DFT results

[CHGNet 0.3.0 (machine-learned potential)] CoFe [Pm-3m], under an applied pressure of 6 GPa: volume = 11.0 Å³/atom; vs experiment: CoFe (Pm-3m) at ambient pressure: volume = 11.66 Å³/atom (diffraction)
[rev-vdW-DF2] SnF2 [P41212]: calculated band gap = 3.28 eV
[PBE] Ta2SiGe [Pmmm]: lattice constant a = 3.578 Å, lattice constant b = 3.844 Å, lattice constant c = 4.780 Å, density = 11.68 g/cm³, mean distance to the nearest neighbour = 2.626 Å, shortest distance from Ge to its first shell of neighbours = 2.626 Å
[PBEsol] NbWTe4, 2D sheet: work function = 5.00 eV
[LDA] Cd4SSe2Te [Pm], +1% (001) biaxial strain: energy relative to the unstrained cell = 1.335 meV/atom, mean in-plane stress, positive in tension = 0.748 GPa
[SevenNet-0 (machine-learned potential)] Ir2NiCoAl4 [Cmmm] (remark: without LO-TO splitting): highest zone-center phonon frequency = 376 cm-1
[PBE] WReS4 [P-6m2]: density of states within about 0.2 eV of the Fermi level = 0.533 states/eV per atom, spin polarisation near the Fermi level = 19.72 %, largest spin moment on one atom = 0.367 μB
[rev-vdW-DF2] GaGe2BiSe5 [P3m1]: density of states within about 0.2 eV of the Fermi level = 0.299 states/eV per atom
[rev-vdW-DF2] Pt2SeTe3 [Pm]: density of states within about 0.4 eV of the Fermi level = 0.352 states/eV per atom, energy relative to the Cm order = -1.543 meV/atom
[PBE] GaBP2 [R3m], -1.6% (0001) biaxial strain (remark: doubtful: the gap is so narrow that the bands may be inverted): mean electron effective mass = 0.32 m_e
[PBE] LuScSi2O7 [C2]: hole mass (harmonic mean over directions) = 3.086 m_e
[PBEsol] LFP [Pnma], -3% (001) biaxial strain (remark: not the ground state): lattice constant a = 9.923 Å, lattice constant b = 5.786 Å, lattice constant c = 4.780 Å, density = 3.818 g/cm³, mean distance to the nearest neighbour = 1.683 Å, shortest distance from P to its first shell of neighbours = 1.530 Å; vs experiment: LiFePO4 (Pnma): a = 10.324, b = 6.006, c = 4.69 Å (293 K, diffraction, on the paper's own axes); unstrained LiFePO4 (triphylite, Pnma): density = 3.6 g/cm³
[PBE] Li2BiPO6 [P4/m], under an applied pressure of 6 GPa: density of states within about 0.2 eV of the Fermi level = 0.379 states/eV per atom
[PBEsol] KNaTe [Pnma], with the lattice vectors of KNaSe: lowest optical phonon at the zone centre (negative if imaginary) = 47.34 cm⁻¹, mean electronic relative permittivity = 4.643, long-wavelength refractive index (mean over directions) = 2.155
[SevenNet-0 (machine-learned potential)] CoCu [Cmmm]: lowest optical phonon at the zone centre (negative if imaginary) = -73.22 cm⁻¹
[PET-MAD-S 1.6 (machine-learned potential)] SnGe3O8 [Cmmm], -1.5% uniaxial strain along [001]: energy relative to the unstrained cell = 2.947 meV/atom, uniaxial stress, positive in tension = -6.368 GPa
[PBE] TiTaNbCo9 [Amm2], uniaxial [100] strain of -1% (remark: doubtful): spin polarisation near the Fermi level = -48.15 %
[HSE06] Hf2N2ClBr, 2D sheet: calculated band gap = 3.21 eV
[PBE] Cd4Se3S [P-43m], +1% (001) biaxial strain: volume = 29.0 Å³/atom
[LDA] Fe2PtNi9 [P4/mmm]: calculated band gap = 0.00 eV
[PBE] Ba4PbSn5O15 [P4/mmm], -1% (001) biaxial strain: lattice constant a = 4.135 Å, lattice constant c = 21.01 Å, density = 7.350 g/cm³, mean distance to the nearest neighbour = 2.245 Å, shortest distance from Sn to its first shell of neighbours = 2.062 Å, longest distance from Sn to its first shell of neighbours = 2.111 Å
[PBEsol] CPb9 [I-4]: formation energy = 0.43 eV/atom
[r2SCAN] Mg5Zn2O7 [C2/m], uniaxial [010] strain of +1.5%: longest distance from O to its first shell of neighbours = 2.143 Å, mean transverse strain = -0.404 %
[GFN1-xTB (tight binding)] SnPb3Se4 [Cmmm], -0.75% (001) biaxial strain: energy relative to the unstrained cell = 1.553 meV/atom, mean in-plane stress, positive in tension = -1.365 GPa